1. BiOBr, sheet, on the lattice of BiOCl: HSE06@PBE computed smallest valence-to-conduction band gap at the same k-point 4.138 eV
2. Ti12FeCo3 [C2/m], (001) in-plane biaxial strain of -3%, no out-of-plane cell relaxation: DFT-PBEsol DOS within ~0.4 eV of E_F 1.110 states/eV per atom, total energy per atom referenced to zero strain 30.92 meV/atom, mean in-plane normal stress in the tension-positive convention -11.37 GPa
3. Ca4Sn2S3O5 [Pm], +0.5% biaxial strain in the (001) plane: DFT (r2SCAN) conduction-band effective mass 0.35 m0
4. C16H12S2 [P21]: r²SCANh computed smallest valence-to-conduction band gap at the same k-point 3.513 eV
5. K2LaNb5O15 [P4/mbm], ε_biax = -1.2% in the (001) plane: DFT (r2SCAN) volume 13.3 A^3/atom
6. ZrTa6Nb2 [P-3m1]: SCAN DOS within ~0.2 eV of E_F 1.359 states/eV per atom
7. Mg2CuAlTe4 [I-42m]: DFT-PBEsol low-frequency dielectric constant 9.5
8. In3B2SbAs4 [Imm2], -3.6% [100] uniaxial strain, lateral dimensions fixed: DFT (r2SCAN) mean nearest-neighbour distance 2.353 angstrom, distance from indium to the closest atom in its first coordination shell 2.545 angstrom, first-shell In bond distance (max.) 2.772 angstrom
9. Ti2Fe2RhPtAl2 [P-4m2]: DFT (r2SCAN) (remark: doubtful) magnetic moment per atom 0.12 μB/atom
10. Cu4I3Cl [P-43m]: DFT (r2SCAN) hole eff. mass (directional harmonic avg.) 0.572 m0
11. InSbH6 [Fm-3m]: DFT-PBEsol computed E_g 0.00 eV
12. Si2S3Se [P1], P1 order: HSE06+D3 relative energy E_rel (reference: Cm ordering) -0.177 meV/atom
13. FeCo3Pd [P1], ordered Cm structure: DFT-PBEsol volume 11.5 A^3/atom
14. BaSr3Pt4Te4 [C2/m], +1% [010] uniaxial strain, lateral dimensions fixed: DFT (r2SCAN) total energy per atom referenced to zero strain 1.102 meV/atom, tension-positive uniaxial stress 1.307 GPa
15. Li7Nb12S24 [P-1]: DFT-PBEsol computed E_g 0.00 eV
16. CaLi2SiTe4 [I-42m]: DFT-PBEsol Debye temperature from elastic constants 166.0 K
17. C6Al2Cl10N2S4 [P-1], P = 1 GPa: HSE06+D3(BJ) (remark: doubtful) conduction-band effective mass 2.03 m0
18. BaSnO3 [R-3]: MACE-MPA-0 (machine-learned potential) bulk modulus B_0 84 GPa; vs measured: BaSnO3 (cubic, Pm-3m): bulk modulus 145.87 GPa (ceramic, 298 K, about 95% dense, derived from measured E and G)
19. SrPbCu4O6 [C2/m], uniaxial strain ε = -3% along [100]: DFT-PBEsol total energy per atom referenced to zero strain 8.054 meV/atom, tension-positive uniaxial stress -6.522 GPa
20. C26H17F2NO4 [P-1], at 4 GPa: HSE06+D3(BJ) (remark: doubtful: the cell isn't fully relaxed; without LO-TO splitting) ω_max(Γ) 3325 cm^-1
21. InGa6As7 [R3]: DFT-PBEsol volume 23.4 A^3/atom
22. Ta2SnO6 [C2/c], P = 10 GPa: hybrid DFT (HSE06) first-shell Ta bond distance (max.) 2.103 angstrom, volumetric strain -7.289 %
23. CO2 [Pa-3], at 8 GPa: SevenNet-l3i5+D3(BJ) (machine-learned potential) volume 10.0 A^3/atom; vs measured: CO2 (Pa-3) at ambient pressure: volume 14.82 Å³/atom (150 K, diffraction)
24. La2RhIn4Si2 [I4/mmm]: MACE-MPA-0 (machine-learned potential) formation energy per atom -0.50 eV/atom
25. Y2Al3Si2 [C2/m]: DFT-PBEsol bulk modulus B_0 93 GPa
26. Zr2SiGeO8 [I-4m2]: TPSS hole eff. mass (directional harmonic avg.) 2.856 m0, median optical transition energy 8.452 eV
27. C2H6Hg2O6S2 [C2/c], P = 6 GPa: r²SCAN+D3(BJ) volume 10.3 A^3/atom
28. C4H8I4Sn [P-421c], (110) in-plane biaxial strain of +1.5%, no out-of-plane cell relaxation: MACE-MPA-0+D3(BJ) (machine-learned potential) (remark: doubtful: it relaxed to a cell whose proportions differ from the given one's by over 8%) total energy per atom referenced to zero strain 0.851 meV/atom, mean in-plane normal stress in the tension-positive convention 0.465 GPa
29. CaGe4O9 [C2], +0.5% biaxial strain in the (010) plane: DFT-PBEsol (remark: doubtful) hole eff. mass (directional harmonic avg.) 3.653 m0
30. β-quartz SiO2, uniaxial strain ε = -1.2% along [0001]: DFT (r2SCAN) volume 13.6 A^3/atom; vs measured: unstrained SiO2 (P6222): volume 13.23 Å³/atom (diffraction)
31. PbAl2ZrO6 [Amm2]: DFT-PBEsol low-frequency dielectric constant 22.2
32. V2CuSi [Ama2], on the lattice of V2CuGa: DFT (r2SCAN) mean nearest-neighbour distance 2.399 angstrom, avg. NN distance at the Si site (12 neighbors) 2.651 angstrom